formula & symmetry & case & theory & result & expt. \\
\hline
BaAuAgGe2 & I-4m2 & (100) surface, 9.1 Å film & r2SCAN+SOC & D(E) averaged from about 0.2 eV below to about 0.2 eV above E_F 0.422 states/eV per atom & - \\
NiFe & I41/amd & - & PBEsol+SOC & D(E) averaged from about 0.2 eV below to about 0.2 eV above E_F 1.071 states/eV per atom; largest on-site spin moment 2.637 μB; maximum absolute site-resolved orbital moment m_orb 0.050 μB & NiFe (alloy, Fm-3m): ordered moment 2.6 μB (for Fe, neutron diffuse scattering) \\